How well do first-principles methods describe CaMg2N2 (P-3m1)?

Lattice constant a
- calculated, r2SCAN: 3.53 Å
- calculated, PBE: 3.555 Å
- calculated, PBEsol: 3.526 Å
- measured: 3.54 Å

Lattice constant c
- calculated, PBEsol: 6.04 Å
- calculated, r2SCAN: 6.058 Å
- calculated, PBE: 6.117 Å
- measured: 6.091 Å

Band gap
- calculated, HSE06@PBE: 3.27 eV
- calculated, DD-r²SCANH: 3.98 eV
- calculated, HSE06+D4: 3.06 eV
- calculated, PBE: 2.02 eV
- calculated, r²SCAN+rVV10: 2.77 eV
- calculated, PBEsol: 2.13 eV
- calculated, HSE06: 3.27 eV
- calculated, LDA: 2.19 eV
- calculated, PBE0@PBE: 3.75 eV
- calculated, r²SCANh: 3.42 eV
- calculated, revPBE+SOC: 2.23 eV
- calculated, RPBE: 1.77 eV
- calculated, r2SCAN: 2.77 eV
- calculated, GW (G0W0@r²SCAN): 3.77 eV
- measured: 3.2 eV (trigonal P-3m1, powder, 300 K, diffuse reflectance)
- measured: 3.25 eV (powder, optical reflectance)